Simulation summary

compound, symmetry, system, measured, theory, remark, formation energy per atom [eV atom⁻¹]
rhombohedral Bi₈Se₉, "R3̄m, #166", -, "formation enthalpy -500 kJ/mol (powder, 298 K, EMF of concentration cells)", rVV10, -, -0.34
orthorhombic Sn₉Pb₃O₁₆, "C222, #21", -, -, SCAN, doubtful: it includes the strain energy of another functional's geometry, -1.32
V3Nb3Si2, R32, -, -, MACE-MPA-0 (machine-learned potential), -, -0.38
tetragonal ZrHfCN, "P4/mmm, #123", -, -, PBEsol, -, -1.54
hexagonal HfSiC₂, "P6₃mc, #186", -, -, PBE, -, -0.07
tetragonal Sn₃Si₇, "I4̄m2, #119", -, -, PET-OMAD-S (machine-learned potential), -, 0.11
rhombohedral Y₄Se₃, "R3̄m, #166", -, -, PBEsol, -, -1.59
rhombohedral MoAg, "R3̄m, #166", -, -, PBEsol, -, 0.49
orthorhombic magnesium silicon nitride, -, -, -, vdW-DF-cx, -, -1.46
triclinic ZrTi₂Si₃O₁₂, "P1, #1", -, -, SevenNet-l3i5+D3(BJ) (machine-learned potential), -, -2.89
monoclinic Li₅Fe₂V₅O₁₂, "C2, #5", -, -, PBE+U, -, -2.29
tetragonal SrPbZr₂O₆, "P4/mmm, #123", -, -, r2SCAN, -, -3.15
orthorhombic Ba₃FeSb₃, "Cmce, #64", -, -, PBE, -, -0.77
hexagonal InTe (indium monotelluride), "P6₃/mmc, #194", -, InTe (I4/mcm): formation enthalpy -17.2 kcal/mol (298 K), PET-MAD-S 1.6 (machine-learned potential), -, -0.30
cubic CTiO₄, "F4̄3m, #216", -, -, PBEsol, -, -2.06
monoclinic AlTaO₄ (aluminum tantalate), "Pc, #7", -, -, PBEsol, doubtful: it includes the strain energy of another functional's geometry, -3.00
Cs2CuScBr6, P4/mmm, -, -, PBEsol, -, -1.56
monoclinic Sn₄S₅Se₃, "Pm, #6", "Pm ordering, 54% unlike pairs", -, revTPSS, doubtful: it includes the strain energy of another functional's geometry, -0.43
monoclinic BaPbHf₂O₆, "Cm, #8", -, -, LDA, doubtful: it includes the strain energy of another functional's geometry, -3.25
Pt2GeSi, Pmn21, -, -, r2SCAN+SOC, doubtful: it includes the strain energy of another functional's geometry, -0.54
orthorhombic InAlO₃, "Imma, #74", -, -, vdW-DF, -, -2.34
LiBeN, P21/c, -, -, SevenNet-l3i5+D3(BJ) (machine-learned potential), -, -1.00
monoclinic HfSiO₄ (hafnium silicate), "P2₁, #4", -, "HfSiO4 (I41/amd): formation enthalpy -2050 kJ/mol (powder, 298 K, drop solution calorimetry)", PBE, doubtful: it includes the strain energy of another functional's geometry, -3.02
trigonal InGaSb₂, "P3m1, #156", -, -, PBE+D3(BJ), -, -0.05
rhombohedral HfTaCN, "R3m, #160", -, -, LAK, doubtful: it includes the strain energy of another functional's geometry, -1.16
tetragonal In₂GaP₃, "I4̄m2, #119", -, -, PET-OMAD-S (machine-learned potential), -, -0.25
monoclinic La₈CoNi₃O₁₇, "C2, #5", -, -, PBE+U, -, -3.01
trigonal NbWC, "P3m1, #156", -, -, PET-OMAD-S (machine-learned potential), -, -0.33
Heusler Rh₂MnSn, "Fm3̄m, #225", -, -, WC, doubtful: it includes the strain energy of another functional's geometry, -0.40
rhombohedral In₃Al₂As₃P₂, "R3m, #160", -, -, PBE+D3(BJ), -, -0.28
rhombohedral NaHF₂ (sodium bifluoride), "R3̄m, #166", -, "formation enthalpy -2.385 eV/atom (298.15 K, evaluated thermochemical table)", PBE, -, -2.25
rhombohedral YNb, "R3̄m, #166", -, -, PET-OMAD-S (machine-learned potential), -, 0.49